MACE-MPA-0 (machine-learned potential) predicts that ordered Mg0.5Zn0.5O in No. 156 (P3m1 configuration, 33% heteroatomic pairs) has a V/N of 12 Å^3/atom.
GFN1-xTB (tight binding) predicts that ordered In0.25Ga0.5Al0.25P in No. 8 has a V/N of 23 Å^3/atom.
Measurements on NbN (P63/mmc) find a volume of 10.55 Å³/atom (diffraction). GGA-PBE gives delta′-niobium mononitride a V/N of 11 Å^3/atom.
vdW-DF predicts that Zr3Ni5Si8 in No. 25 (at p = 2 GPa) has a V/N of 15 Å^3/atom.
MACE-MPA-0 (machine-learned potential) predicts that ScNbP2 in No. 26 has a V/N of 16 Å^3/atom.
In experiments on unstrained LaTaO4 (Cmc21), the volume is 13.63 Å³/atom (diffraction). GGA-PBEsol gives lanthanum tantalate (LaTaO4) in No. 119 (+1% [110] uniaxial strain) a V/N of 16 Å^3/atom.
LAK predicts that Mo2As2O in R-3m (-1.5% uniaxial strain along [0001]) has a V/N of 21 Å^3/atom.
GFN1-xTB (tight binding) predicts that ordered W0.25Mo0.75S2 in No. 187 (remark: doubtful: it relaxed to a cell whose proportions differ from the given one's by over 8%) has a V/N of 18 Å^3/atom.
DFT-LDA predicts that ordered In1.5Al0.5BN3 in No. 8 has a V/N of 11 Å^3/atom.
Measurements on Co (Fm-3m) find a volume of 11.13 Å³/atom (291 K, diffraction). GGA-PBE predicts that β-cobalt has a V/N of 11 Å^3/atom.
Experimentally, Ta3AlC2 (P63/mmc) has a volume of 13.18 Å³/atom (293 K, diffraction). RPBE predicts that Ta3AlC2 MAX phase has a V/N of 14 Å^3/atom.
GGA-PBEsol predicts that Mn2SnS4 in No. 65 (+1.2% (001) biaxial strain) has a V/N of 19 Å^3/atom.
GGA-PBEsol predicts that Ti2MoNi in No. 123 has a V/N of 14 Å^3/atom.
SevenNet-0 (machine-learned potential) predicts that ordered Cd0.5Zn0.5Se0.75Te0.25 in No. 8 (-4.5% (001) biaxial strain) has a V/N of 27 Å^3/atom.
r²SCAN predicts that Sr3HfZr2O9 in No. 123 (+2% [001] uniaxial strain) has a V/N of 14 Å^3/atom.
GGA-PBE gives Sr2TaSnO6 in No. 123 a V/N of 14 Å^3/atom.
GGA-PBEsol gives Ba2SrTi3O9 in P4mm (-1.2% biaxial strain in the (001) plane) a V/N of 12 Å^3/atom.
EAM (force field) predicts that W5Mo2 in No. 69 (+0.75% (100) biaxial strain) has a V/N of 16 Å^3/atom.
Experimentally, V3Si (Pm-3n) has a volume of 13.15 Å³/atom (diffraction). GGA-PBEsol gives cubic trivanadium silicide a V/N of 13 Å^3/atom.
In experiments on Si3N4 (P63/m), the volume is 10.40 Å³/atom (295 K, diffraction). DFT-LDA predicts that β-silicon nitride in No. 176 (P63/m symmetry prior to optimization) has a V/N of 10 Å^3/atom.
GGA-PBE gives TiNb2TaC4 in No. 10 a V/N of 11 Å^3/atom.
SevenNet-0 (machine-learned potential) gives GeCO4 in No. 3 a V/N of 11 Å^3/atom.
DFT-LDA gives In2GaNAs2 in No. 44 (+0.8% (010) biaxial strain) a V/N of 21 Å^3/atom.
Measurements on unstrained WN2 (R-3m) find a volume of 13.18 Å³/atom (diffraction). GGA-PBEsol gives tungsten dinitride (WN2) in No. 187 (-1% [1-100] uniaxial strain) a V/N of 9 Å^3/atom.
GGA-PBE predicts that CaTiCl5 in C2/c has a V/N of 25 Å^3/atom.
rev-vdW-DF2 gives CdPbO2 in No. 99 a V/N of 18 Å^3/atom.
r²SCAN predicts that sodium iron arsenide (NaFeAs) in No. 129 (+2% [001] uniaxial strain) (remark: doubtful) has a V/N of 18 Å^3/atom.
PET-MAD-S 1.6 (machine-learned potential) predicts that YIn2N3 in No. 15 (-3% (001) biaxial strain) has a V/N of 13 Å^3/atom.
Experiment gives NbAs (I41md) a volume of 17.39 Å³/atom (diffraction). GGA-PBEsol gives niobium arsenide (NbAs) in No. 109 a V/N of 17 Å^3/atom.
PET-MAD-S 1.6 (machine-learned potential) gives ordered CaMo0.5W0.5O4 in No. 82 a V/N of 13 Å^3/atom.
PET-MAD-S 1.6 (machine-learned potential) predicts that ordered Mg0.25Zn0.75O in No. 38 (-2.4% (010) biaxial strain) has a V/N of 12 Å^3/atom.
MACE-MPA-0+D3(BJ) (machine-learned potential) gives ordered Sc0.5In0.25Ga0.125Al0.125N in No. 8 (+4.5% [010] uniaxial strain) a V/N of 11 Å^3/atom.